Calculated properties

## La4Y2O9 (space group C2/m)
GGA-PBEsol results
cell volume per atom: 15.0 Å³/atom

## HgZnSbI (space group P3m1)
PBE+D3(BJ) results
density: 6.424 g/cc
average nearest-neighbor distance: 2.721 Å
a: 4.482 Å
cell parameter along the c axis: 7.647 Å
mean Sb-site bond distance (CN = 4): 2.625 Å

## calcium zirconium lead oxide Ca₂ZrPbO₆ (space group P4/mmm)
MACE-MPA-0 (machine-learned potential) results
remark: without LO-TO splitting
highest Γ-point phonon frequency: 777 1/cm

## HfZrO4 (space group P-4m2), +1.5% biaxial strain in the (001) plane
r²SCAN results
cell volume per atom: 11.4 Å³/atom

## Ga2AlAs2Sb (space group Imm2), -2.25% uniaxial strain along [100]
r²SCAN results
a: 4.035 Å
lattice constant b: 4.133 Å
cell parameter along the c axis: 17.65 Å
density: 4.941 g/cc
average nearest-neighbor distance: 2.487 Å
smallest first-neighbour distance of gallium: 2.461 Å

## NiSnO2Cl2, sheet, +1.5% uniaxial strain along a shortest lattice vector
HSEsol results
largest local spin magnetic moment μ_spin: 1.664 μ_B

## ordered AgCaSb₀.₅As₀.₅ (space group Pmm2)
GGA-PBE results
cell volume per atom: 25.3 Å³/atom

## PtCoCuAl (space group P4mm)
PET-OMat-S (machine-learned potential) results
stiffness matrix element C44: 117.5 GPa
Voigt-Reuss-Hill Poisson ratio ν_VRH: 0.347
longitudinal sound velocity v_l (polycrystalline): 4.670 km/s
transverse elastic wave velocity in the polycrystal: 2.263 km/s
θ_D^el: 322.5 K

## iron silicide Fe₅Si₃ (space group P6₃/mcm), biaxially strained by +1% in the (0001) plane
RPBE results
electronic density of states near the Fermi level (within about 0.4 eV): 0.826 states/eV per atom
spin polarisation in the vicinity of the Fermi level: -55.29 %
largest local spin magnetic moment μ_spin: 1.935 μ_B
expt.: unstrained Fe5Si3 (Mn5Si3 type, P63/mcm): ordered moment = 1.55 μB (for Fe, other of two inequivalent Fe sites)

## In4TeSe2S (space group P3m1)
PBE+D3(BJ) results
stiffness matrix element C33: 33.67 GPa
stiffness matrix element C44: 10.65 GPa

## Pb2FeNbO6 (space group P4/mmm), -1.6% biaxial strain in the (001) plane
MACE-MPA-0 (machine-learned potential) results
cell volume per atom: 13.1 Å³/atom

## manganese iron arsenide MnFeAs (space group P6̄2m)
GGA-PBE results
cell volume per atom: 13.0 Å³/atom
expt.: volume = 13.38 Å³/atom (diffraction)

## copper aluminum chromium sulfide CuAlCr₄S₈ (space group F4̄3m), -1% uniaxial deformation along [111]
GGA-PBE results
largest local spin magnetic moment μ_spin: 2.895 μ_B
elastic strain energy: 0.725 meV per atom
uniaxial stress (tension positive): -1.234 GPa
expt.: unstrained CuAlCr4S8 (F-43m): ordered moment = 2.2 μB (for Cr, 2 K, powder neutron diffraction)

## MgCuPBr (space group Pmm2), in the MgCuPI lattice
GGA-PBE results
electronic density of states near the Fermi level (within about 0.2 eV): 0.355 states/eV per atom
average band velocity magnitude at E_F: 3.961 10⁵ m/s

## CsScBr₂Cl (space group P4/mmm), biaxially strained by +0.75% in the (110) plane
RPBE results
electronic density of states near the Fermi level (within about 0.2 eV): 0.791 states/eV per atom
elastic strain energy: 0.801 meV per atom
average in-plane stress (tensile positive): 0.321 GPa

## Al4As3Bi (space group P3m1)
AM05 results
formation energy from the elements: -0.21 eV per atom

## ordered AlP₀.₅As₀.₅ (space group R3m), biaxially strained by +4.5% in the (0001) plane
LDA results
cell volume per atom: 22.6 Å³/atom

## lutetium orthoaluminate (LuAlO₃) (space group R3c)
GGA-PBE results
remark: doubtful
harmonic mean of the directional hole effective masses: 0.893 mₑ

## rock-salt rubidium chloride
LDA results
cell volume per atom: 32.4 Å³/atom
expt.: volume = 35.63 Å³/atom (diffraction)

## Mn3NiCu2Al6 (space group P2/m)
GGA-PBE results
net magnetic moment μ: 0.52 μB/atom

## NbMo₂ intermetallic (space group Fmmm)
r²SCAN results
electronic density of states near the Fermi level (within about 0.2 eV): 0.512 states/eV per atom
average band velocity magnitude at E_F: 7.869 10⁵ m/s

## manganese tin selenide MnSnSe₃ (space group R3)
HSE results
largest local spin magnetic moment μ_spin: 4.386 μ_B

## ordered InP₀.₂₅As₀.₇₅ (space group R3m), +4.5% biaxial strain in (0001), no Poisson relaxation
PBE+D3(BJ) results
elastic strain energy: 43.35 meV per atom
average in-plane stress (tensile positive): 4.856 GPa

## MnZn3 (space group P4/mmm), +2.25% biaxial strain in the (100) plane
PET-OMat-S (machine-learned potential) results
cell volume per atom: 13.2 Å³/atom
expt.: unstrained MnZn3 (Pm-3m): volume = 14.38 Å³/atom (diffraction)

## HfZr2TiO8 (space group P-42m), at 7.5 GPa
GGA-PBEsol results
a: 4.994 Å
cell parameter along the c axis: 4.985 Å
density: 7.169 g/cc
average nearest-neighbor distance: 1.977 Å

## thallium nickel aluminum fluoride TlNiAlF₆ (space group P3̄1c)
r²SCAN results
net magnetic moment μ: 0.22 μB/atom

## TaSi₅C₆ (space group P3m1)
PET-OMat-S (machine-learned potential) results
remark: doubtful: the cell is unstable against strain in DFT
VRH shear modulus G: 131.2 GPa
VRH-averaged elastic modulus E: 323.5 GPa
stiffness matrix element C11: 422.2 GPa
stiffness matrix element C12: 100.3 GPa
stiffness matrix element C13: 75.05 GPa
stiffness matrix element C33: 474.7 GPa

## ScTaAl₂ intermetallic (space group Pmn2₁), biaxially strained by +1% in the (001) plane
LAK results
theoretical energy band gap: 0.00 eV

## CdZnO2 (space group R3m), +2% biaxial strain in the (0001) plane, other dimensions held
GGA-PBEsol results
elastic strain energy: 8.667 meV per atom
average in-plane stress (tensile positive): 5.022 GPa

## alpha-Ti (space group P63/mmc), +0.5% biaxial strain in the (0001) plane
GFN1-xTB (tight binding) results
cell volume per atom: 18.3 Å³/atom
expt.: unstrained Ti (P63/mmc): volume = 17.64 Å³/atom (diffraction)

## V4AlC3 MAX phase (space group P63/mmc)
TPSS results
electronic density of states near the Fermi level (within about 0.4 eV): 0.416 states/eV per atom

## Na₄AsBr (space group I4/mmm), biaxially strained by -2% in the (001) plane
GGA-PBE results
elastic strain energy: 4.137 meV per atom
average in-plane stress (tensile positive): -0.903 GPa